According to PET-OMAD-S (machine-learned potential), Ta$_3$NbMo$_2$C$_6$ (space group P3m1) has a volume of 11 Å³ per atom.

At the PET-MAD-S 1.6 (machine-learned potential) level, CsHO (space group Cmc2$_1$) shows a volume of 18 Å³ per atom.

At the r2SCAN level, Zn$_2$CdHgS$_3$Se (space group Pm) (-2.4% biaxial strain in the (001) plane) shows a volume of 23 Å³ per atom.

According to r2SCAN, SrPbSO$_6$ (space group P312) has a volume of 13 Å³ per atom.

According to PBEsol, Sr$_3$OTe$_2$ (space group P$\bar{3}$m1) has a volume of 29 Å³ per atom.

At the PBEsol level, PbSiO$_4$ (space group P2/c) shows a volume of 11 Å³ per atom.

According to Stillinger-Weber (force field), Zn$_4$Se$_2$STe (space group I$\bar{4}$2m) has a volume of 24 Å³ per atom.

According to PBEsol, In$_4$GaBAs$_6$ (space group C222) has a volume of 24 Å³ per atom.

At the HISS level, Ag2CoSnS4 (space group I-42m) shows a volume of 23 Å³ per atom.

According to MACE-MPA-0 (machine-learned potential), Zn$_2$SSe (space group P$\bar{4}$m2) (at 4.5 GPa) has a volume of 21 Å³ per atom.

At the PET-OMat-S (machine-learned potential) level, ZrTa$_3$Cr$_8$ (space group P$\bar{4}$m2) shows a volume of 14 Å³ per atom.

At the r2SCAN+rVV10 level, 2H-SnS2 (space group P-3m1) shows a volume of 23 Å³ per atom.

According to PET-MAD-S 1.6 (machine-learned potential), Pb$_5$S$_2$Se$_3$ (space group I4/mmm) has a volume of 28 Å³ per atom.

According to PET-MAD-S 1.6 (machine-learned potential), Li$_3$MgLa$_2$Pd$_4$ (space group C222) has a volume of 20 Å³ per atom.

At the GFN1-xTB (tight binding) level, In$_3$P$_2$As (space group P$\bar{3}$m1) (+0.5% uniaxial strain along [0001]) shows a volume of 20 Å³ per atom.

According to LDA, In$_3$AlSb$_4$ (space group R3m) has a volume of 32 Å³ per atom.

At the r2SCAN level, AgIn$_5$ (space group P4/mmm) shows a volume of 24 Å³ per atom.

According to r2SCAN, Ga3BNP3 (space group Amm2) has a volume of 16 Å³ per atom.

At the PBEsol level, In4Sn (space group C2/m) shows a volume of 26 Å³ per atom.

According to r2SCAN, TiNb2Ni3 (space group P4/mmm) has a volume of 14 Å³ per atom.

According to PBEsol, Fe6ZnGe (space group P4/mmm) (-1.6% biaxial strain in the (001) plane) has a volume of 11 Å³ per atom.

According to r2SCAN+D3(BJ), Hf3AgGa2 (space group P4/mmm) has a volume of 18 Å³ per atom.

According to r2SCAN+rVV10, Nb8NiRu3 (space group C2/m) has a volume of 16 Å³ per atom.

According to AM05, GaNbO$_4$ (space group I$\bar{4}$m2) has a volume of 12 Å³ per atom. As measured, GaNbO4 (C2) has a volume of 12.59 Å³/atom (diffraction).